Computed values

In [I4/mmm]
functional: AM05
N(E) within ~0.2 eV of EF: 0.449 states/eV per atom
mean carrier speed at the Fermi energy: 15.16 10⁵ m/s
orientationally averaged unscreened plasma frequency: 10.76 eV
free-carrier plasma energy in the ab plane: 10.93 eV
ωp ∥ c: 10.39 eV
bulk resistivity × MFP, directional mean: 6.921 10⁻¹⁶ Ω m²
experiment: plasma energy 10.9 eV (unrestricted Drude plus two-Lorentz fit)

TiAg₂Al [P4mm], same cell size and shape as TiCu₂Al
functional: WC
N(E) within ~0.2 eV of EF: 0.573 states/eV per atom
mean carrier speed at the Fermi energy: 4.192 10⁵ m/s

WNbC₂ [Imm2]
functional: r2SCAN
N(E) within ~0.2 eV of EF: 0.549 states/eV per atom
mean carrier speed at the Fermi energy: 3.461 10⁵ m/s
orientationally averaged unscreened plasma frequency: 4.557 eV
bulk resistivity × MFP, directional mean: 10.04 10⁻¹⁶ Ω m²

Na [Im-3m], at 8 GPa
functional: LDA (VWN)
N(E) within ~0.2 eV of EF: 0.356 states/eV per atom
mean carrier speed at the Fermi energy: 11.80 10⁵ m/s
orientationally averaged unscreened plasma frequency: 7.372 eV
bulk resistivity × MFP, directional mean: 10.38 10⁻¹⁶ Ω m²
experiment: Na (Im-3m) at ambient pressure: plasma energy 5.91 eV (from optical plasma edge, core polarisation neglected)

B2 AuZn [Pm-3m], +1.6% biaxial strain in the (001) plane, other dimensions held
functional: LDA
N(E) within ~0.2 eV of EF: 0.235 states/eV per atom
mean carrier speed at the Fermi energy: 14.88 10⁵ m/s

hexagonal NiS, under uniaxial strain of -2.4% in the [11̄00] direction, other dimensions fixed
functional: r2SCAN
N(E) within ~0.2 eV of EF: 0.619 states/eV per atom
orientationally averaged unscreened plasma frequency: 4.546 eV
bulk resistivity × MFP, directional mean: 10.97 10⁻¹⁶ Ω m²
energy relative to the unstrained structure: 4.710 meV per atom
σ (uniaxial, tension positive): -4.938 GPa

AuCu3-type LaPd₃
functional: r2SCAN
N(E) within ~0.2 eV of EF: 0.231 states/eV per atom
mean carrier speed at the Fermi energy: 7.879 10⁵ m/s
orientationally averaged unscreened plasma frequency: 4.609 eV
bulk resistivity × MFP, directional mean: 18.99 10⁻¹⁶ Ω m²

B2 NiGa [Pm3̄m], same cell size and shape as NiAl
functional: PBE
N(E) within ~0.2 eV of EF: 0.430 states/eV per atom
mean carrier speed at the Fermi energy: 7.021 10⁵ m/s
highest spin moment of any atom: 0.000 μ_B

TiGe₃ [I4/mmm]
functional: PBEsol
N(E) within ~0.2 eV of EF: 0.599 states/eV per atom
mean carrier speed at the Fermi energy: 4.631 10⁵ m/s
orientationally averaged unscreened plasma frequency: 5.818 eV
free-carrier plasma energy in the ab plane: 6.074 eV
ωp ∥ c: 5.268 eV
bulk resistivity × MFP, directional mean: 9.175 10⁻¹⁶ Ω m²

VCd₃ [I4/mmm], same cell size and shape as VAl₃
functional: PBEsol
N(E) within ~0.2 eV of EF: 0.833 states/eV per atom
mean carrier speed at the Fermi energy: 2.896 10⁵ m/s
spin polarization ratio near the Fermi energy: 2.47 %
highest spin moment of any atom: 1.840 μ_B

TiHfCN [P4/mmm]
functional: PBE
N(E) within ~0.2 eV of EF: 0.282 states/eV per atom
mean carrier speed at the Fermi energy: 6.882 10⁵ m/s

Ca₂N [R3̄m], at a pressure of 2 GPa
functional: WC
N(E) within ~0.2 eV of EF: 0.309 states/eV per atom
mean carrier speed at the Fermi energy: 4.429 10⁵ m/s

TiN
functional: RPBE
N(E) within ~0.2 eV of EF: 0.444 states/eV per atom
mean carrier speed at the Fermi energy: 6.750 10⁵ m/s
orientationally averaged unscreened plasma frequency: 7.488 eV
bulk resistivity × MFP, directional mean: 6.143 10⁻¹⁶ Ω m²
experiment: plasma energy 7 eV

TiHfC₂ [I4₁/amd]
functional: r2SCAN
N(E) within ~0.2 eV of EF: 0.126 states/eV per atom
Hill shear modulus: 186.0 GPa
Young's modulus (Voigt–Reuss–Hill average): 446.5 GPa
c11: 508.4 GPa
c12: 113.5 GPa
c13: 120.0 GPa

VB [Cmcm], same cell size and shape as TaB
functional: BLYP
N(E) within ~0.2 eV of EF: 0.483 states/eV per atom
mean carrier speed at the Fermi energy: 2.722 10⁵ m/s

211 MAX phase Ti₂AlC, +3% isotropic strain within the (0001) plane
functional: WC
N(E) within ~0.2 eV of EF: 0.330 states/eV per atom